crystal & space group & system & theory & remark & result & observed \\
\hline
Sn4Si4C5Ge3 & Pm, No. 6 & boron-on-carbon substitution (BC) (next to 2 Si and 2 Sn), 1-in-10 replacement & DFT (LDA) & - & DOS within ~0.4 eV of E_F 0.101 states/eV per atom & - \\
indium hafnium oxide (In2Hf2O7) & C2/m, No. 12 & - & DFT-PBEsol & - & lattice parameter along the a axis 6.753 Å; unit cell dimension b 9.033 Å; unit-cell parameter c 5.469 Å; density 7.055 g/cm3; mean nearest-neighbour (NN) spacing 1.985 Å; angle β between the conventional lattice vectors a and c 99.66 degrees & - \\
silver chromium disulfide (AgCrS2) & R3m, No. 160 & (11-20) face, 5.3 Å thick film & DFT-PBE & - & surface energy per unit area 0.62 J/m^2 & - \\
gallium(III) phosphide (GaP) & - & (110) face, 7.8 Å thick film & HSE06@PBE & - & computed smallest direct gap 2.566 eV & bulk GaP (F-43m): smallest direct gap 2.78 eV (E0 end point of the alloy series) \\
aluminium selenide (Al2Se3) & Cc, No. 9 & - & HSE06@PBE & - & computed max. energy gap near E_F 2.856 eV; computed electronic gap between occupied and empty levels 2.856 eV & band gap 3.1 eV (α, monoclinic) \\
barium zinc fluoride (BaZnF4) & Cmc21, No. 36 & (010) face, 14.6 Å thick film & B3LYP & - & VBM depth below vacuum 8.97 eV & - \\
Cs2TiBrI2Cl3 & Cm & - & optB88-vdW & doubtful & electron band mass 1.94 m_e & - \\
MgVPBr & P4/mmm & neutral P vacancy, 32-atom cell, from the pure elements & DFT-PBE & - & E_form 1.83 eV & - \\
hexagonal La2O3 & P-3m1 & (0001) surface, 12.1 Å film & HSE06@PBE & - & electron affinity 1.03 eV & La2O3 (P-3m1): electron affinity 1.9 eV \\
GeBiSbTe4 & R3m, No. 160 & - & optB88-vdW & - & electron band mass 0.10 m_e & - \\
nickel tin antimonide (Ni3Sn2Sb2) & C2/m, No. 12 & (001) face, 15.5 Å thick film & DFT-PBE & - & DOS within ~0.2 eV of E_F 0.496 states/eV per atom & - \\
Cu3CdAl8 & Cmmm & Au substituting for Cu (site 2 of 2), 1 in 6 & MACE-MPA-0 (machine-learned potential) & - & substitution energy E_sub -0.72 eV & - \\
SbGaSe2Te & R3m & sheet, 1 layer & DFT-r2SCAN & doubtful & VBM depth below vacuum 4.50 eV & - \\
Hf2Zr2Se3S5 & - & sheet & BLYP & - & VBM depth below vacuum 5.77 eV & - \\
Ti2Ta2NbVC6 & Amm2 & neutral C vacancy (site 5 of 6), 24-atom cell, from the pure elements & DFT-PBEsol & doubtful: it relaxed to a cell whose proportions differ from the given one's by over 8% & E_form 0.47 eV & - \\
ordered AlP0.5As0.5 & R3m, No. 160 & sulfur-on-arsenic substitution (SAs), +1.5% biaxial strain in the (0001) plane (cubic {111}), 1 in 7 substituted & DFT (LDA) & - & computed max. energy gap near E_F 1.206 eV; computed electronic gap between occupied and empty levels 0.000 eV & - \\
Ga4Te2SeS & P3m1 & Zn substituting for Ga (site 1 of 4), 1 in 16 & PBE+D3(BJ) & - & lattice parameter along the a axis 3.904 Å; unit-cell parameter c 15.96 Å; ⟨d⟩ from the doped site to its 4 NNs 2.432 Å; relative change in mean atomic volume -1.594 % & - \\
MgO & Fm-3m & (110) surface, 4.5 Å film & PBE+D3(BJ) & - & VBM depth below vacuum 4.45 eV & MgO (Fm-3m): ionisation energy 9.1 eV (UPS) \\
MoSeTe & P63mc, No. 186 & - & HSE06@PBE & - & computed smallest direct gap 1.646 eV & - \\
VW3Si8 & Immm & (010) surface, 11.8 Å film & SevenNet-0 (machine-learned potential) & - & surface energy per unit area 1.13 J/m^2 & - \\
ordered Hf0.25Zr0.75O2 & Immm, No. 71 & - & AM05 & doubtful: it includes the strain energy of another functional's geometry & formation enthalpy -3.44 eV atom⁻¹ & - \\
CaF2 & P42/mnm & - & PBEsol+D3(BJ) & - & computed VBM–CBM gap 6.90 eV & CaF2 (Fm-3m): band gap 12.5 eV \\
ordered Hg0.5Cd0.5Se & - & film, in (11-20) orientation,, about 9 Å thick, with tellurium in place of the outermost selenium & DFT-PBE & - & mean nearest-neighbour (NN) spacing 2.699 Å; thickness excluding van der Waals radii 7.524 Å; nearest-neighbour distance from a substitution site to the rest of the slab 2.775 Å & - \\
ordered Mg0.5Zn0.5Te & Cm, No. 8 & - & DFT-PBE & - & lattice parameter along the a axis 7.740 Å; unit cell dimension b 4.472 Å; unit-cell parameter c 14.77 Å; density 4.480 g/cm3; mean nearest-neighbour (NN) spacing 2.725 Å; mean interatomic distance between tellurium and its 4 nearest neighbouring atoms 2.749 Å & - \\